{"compound": "BaSrS2", "space_group": "P4/nmm", "system": "at 600 K", "method": "r2SCAN+rVV10", "single-grain lattice thermal conductivity κ_l (a axis, 100 nm grain) [W/m·K]": 1.9, "κ_L along b in a single 100 nm grain [W/m·K]": 1.9, "c-axis lattice thermal conductivity of a single 100 nm grain [W/m·K]": 1.3}
{"compound": "InAs3O9", "space_group": "Cc", "method": "r2SCAN", "Frohlich constant for electrons": 2.03, "binding energy of the electron polaron [meV]": 120, "electron polaron mass [m₀]": 0.70, "α_h": 5.36, "binding energy of the hole polaron [meV]": 334, "effective LO phonon energy ħω_LO [meV]": 57}
{"compound": "Cs2Zn3O4", "space_group": "Ibam", "system": "at 300 K", "method": "r2SCAN", "cubic anharmonic force as a percentage of the harmonic force at classical thermal displacements": 24, "percent of heat-carrying phonon scattering due to four-phonon processes": 12, "wave-like tunneling share of κ_L in percent": 14}
{"compound": "Ni7Pt", "space_group": "Fm-3m", "method": "PBEsol", "current-weighted electron mean free path at room temperature [nm]": 45, "conductivity spin polarization (σ_maj − σ_min)/(σ_maj + σ_min) [%]": 70}
{"compound": "SnO(SO4)", "space_group": "C2/c", "method": "r2SCAN", "remark": "without LO-TO splitting", "maximum zone-center phonon frequency (no LO-TO splitting) [1/cm]": 1155}
{"compound": "BaCu2F8", "space_group": "C2", "method": "r2SCAN", "remark": "signs depend on the cell's orientation", "e34 coefficient [C/m²]": 0.04, "e36 coefficient [C/m²]": -0.14}
{"compound": "Sr3AlSb3", "space_group": "Cmce", "system": "at 300 K", "method": "r2SCAN+rVV10", "phononic part of the thermal conductivity [W/m·K]": 1.5, "lattice thermal conductivity κ_pure of isotopically pure material [W/m·K]": 1.5, "phonon thermal conductivity for a grain size of 100 nm [W/m·K]": 1.1, "phonon thermal diffusivity D_ph [mm²/s]": 1.3, "C_V/V [MJ/(m³ K)]": 1.17, "C_v-weighted anharmonic phonon linewidth as % of frequency": 1.4, "lab value": "thermal conductivity 1.1 W/(m K) (polycrystal, 297 K, less the electrons' part)"}
{"compound": "spiroffite-type Co2Te3O8", "system": "at 600 K", "method": "r2SCAN+U", "single-grain lattice thermal conductivity κ_l (a axis, 100 nm grain) [W/m·K]": 1.5, "κ_L along b in a single 100 nm grain [W/m·K]": 1.2, "c-axis lattice thermal conductivity of a single 100 nm grain [W/m·K]": 1.6}